DFT results

[r2SCAN0] Ir₂ZrHfAs₂ (P-4m2): average volume per atom = 18.7 Å³ per atom
[r2SCANh] rhombohedral KNbO3 (R3m), +3% shear strain between [11-20] and [1-100]: calculated direct gap Eg,dir = 4.329 eV, strain-induced change in total energy = 2.652 meV atom⁻¹, shear stress τ = 2.313 GPa
[vdW-DF2] Zr3C2 (P-3m1), +1.5% biaxial strain in the (11-20) plane: lowest zone-center optical phonon frequency (negative if imaginary) = 105.4 cm^-1
[SevenNet-l3i5 (machine-learned potential)] Sn₅SSe₄ (I4/mmm): E_f = -0.42 eV per atom
[DFT-HSE06] rock-salt GaTe (Fm-3m), +0.75% biaxial strain in the (001) plane (remark: without LO-TO splitting): highest Γ-point phonon frequency = 104 cm^-1; vs experiment: unstrained GaTe (monoclinic layered, C2/m): highest zone-centre phonon = 280 cm⁻¹ (300 K, Raman spectroscopy)
[DFT-PBEsol] AlY₃GeO₈ (Cm): E_f = -2.87 eV per atom
[DFT-HSE06] AlB2-type CaSi2 (P6/mmm): lowest zone-center optical phonon frequency (negative if imaginary) = -78.03 cm^-1
[DFT-PBEsol] In₂AlAs₂Bi (Cm), lattice parameters set to In₂AlAs₂Sb values: lowest zone-center optical phonon frequency (negative if imaginary) = 25.96 cm^-1
[GFN1-xTB (tight binding)] GaAl3P3Sb (Cm): lowest zone-center optical phonon frequency (negative if imaginary) = 33.83 cm^-1
[DFT-PBEsol] Ga₂Ta₃ (P4/mbm) (remark: without LO-TO splitting): highest Γ-point phonon frequency = 312 cm^-1
[DFT-PBEsol] orthorhombic Bi₂SiO₅ (Cmc2₁): static dielectric constant = 31.0; vs experiment: static permittivity = 30 (orthorhombic)
[DFT-HSE06] Mn₄C₅ (I4/m): DOS within ~0.2 eV of EF = 0.204 states/eV per atom, spin polarization around the Fermi energy = 75.20 %, maximum site-projected spin moment = 2.828 μ_B
[DFT-HSE06] GaBiS3 (P21/m): calculated density = 5.117 g/cm³, avg. NN distance rNN = 2.468 Å, a-axis length = 6.016 Å, cell parameter along the b axis = 3.762 Å, c = 11.02 Å, cell angle beta (conventional cell) = 102.6 degrees
[DFT (LDA)] Zn2SCl2 (P-3m1): E_f = -1.06 eV per atom
[SG4] HfCs₂Cl₆ (Fm-3m): relative permittivity εr (electronic contribution, averaged over directions) = 2.837, zero-frequency electronic refractive index (directional average) = 1.684, Δn (ne − no) = 0.000
[DFT-r2SCAN] CaRh3Ga2 (P6/mmm), on the lattice of LaRh3Ga2: orientationally averaged unscreened plasma frequency = 5.230 eV, bare in-plane plasma frequency ωp,ab = 3.403 eV, bare c-axis plasma frequency ωp,c = 7.676 eV, direction-averaged ρλ = 12.11 10⁻¹⁶ Ω m², basal-plane ρλ = 22.73 10⁻¹⁶ Ω m², bulk resistivity × MFP, c direction = 6.258 10⁻¹⁶ Ω m²
[DD-r2SCANH+SOC] LiRbCl₂ (P4/nmm), +1.6% uniaxial deformation along [001]: calculated direct gap Eg,dir = 8.656 eV
[DFT (LDA)] ZnMgTe₂ (P-4m2), +1.2% uniaxial deformation along [001]: strain-induced change in total energy = 0.438 meV atom⁻¹, uniaxial stress σ (positive in tension) = 0.411 GPa
[WC] LaMo2Si2C (P4/mmm), +2.4% uniaxial strain along [110]: DOS within ~0.2 eV of EF = 0.476 states/eV per atom
[HSE06+D3] ZrAs₂O₆F₂ (P-3m1), at a pressure of 8 GPa: calculated density = 4.722 g/cm³, avg. NN distance rNN = 1.691 Å, shortest F nearest-neighbour distance = 1.710 Å, maximum first-shell bond length around fluorine = 1.710 Å
[DFT-PBEsol] AlRuNb₄N₂ (P-6m2): lowest zone-center optical phonon frequency (negative if imaginary) = 62.03 cm^-1, basal-plane resistivity due to electron-phonon scattering at 300 K = 47.62 micro-ohm cm, phonon-limited resistivity along the c axis at 300 K = 164.0 micro-ohm cm, λep = 0.748, average distance an electron travels between collisions at 300 K = 2.805 nm
[DFT-r2SCAN] ZrAuIn (F-43m), -0.75% biaxial strain in the (111) plane: a-axis length = 6.450 Å, calculated density = 9.978 g/cm³, avg. NN distance rNN = 2.788 Å, shortest In nearest-neighbour distance = 2.788 Å, maximum first-shell bond length around indium = 2.807 Å, (111) out-of-plane strain = 0.557 %
[r2SCAN+D3(BJ)-ATM] Zn₂AgCuRb₂Se₄ (C2/m), -2.4% uniaxial deformation along [100]: average volume per atom = 25.9 Å³ per atom
[DFT-HSE06] AlCuNi (Cmcm), (010) in-plane biaxial strain of -2.4%: average volume per atom = 11.5 Å³ per atom
[MN12-SX] rhombohedral GeTe, +0.5% uniaxial deformation along [1-100]: calculated E_gap = 1.34 eV; vs experiment: unstrained GeTe (R3m): optical gap = 0.5 eV
[DFT-r2SCAN] GaCdAsS (R3m), (0001) in-plane biaxial strain of -2%: strain-induced change in total energy = 8.616 meV atom⁻¹, avg. in-plane stress (+ = tension) = -2.793 GPa
[r2SCAN+D3(BJ)] ScMg₄Sr (F-43m), +1.6% uniaxial deformation along [110]: average volume per atom = 26.6 Å³ per atom
[DFT-PBEsol] HgLi₂SiS₃Se (Cm): lowest zone-center optical phonon frequency (negative if imaginary) = 46.84 cm^-1, relative permittivity εr (electronic contribution, averaged over directions) = 6.019, zero-frequency electronic refractive index (directional average) = 2.453
[DFT-PBEsol] Sc₂CaO₄ (Fd-3m): relative permittivity εr (electronic contribution, averaged over directions) = 4.114, zero-frequency electronic refractive index (directional average) = 2.028, Δn (ne − no) = 0.000
[SG4] Rb₂I₂Br₃Cl (R3m): polycrystalline longitudinal sound velocity = 1.754 km/s, polycrystalline transverse sound velocity = 0.909 km/s, θD from elastic constants = 91.05 K
[DFT-PBEsol] GaZnMg₆ (I4/mmm): DOS within ~0.2 eV of EF = 0.384 states/eV per atom
[rVV10] Hf₃Te₅Se (R3): DOS within ~0.2 eV of EF = 0.214 states/eV per atom, Hill shear modulus = 19.33 GPa, E_Hill = 47.34 GPa, elastic tensor component C11 = 77.10 GPa, elastic tensor component C12 = 15.25 GPa, elastic tensor component C13 = 12.28 GPa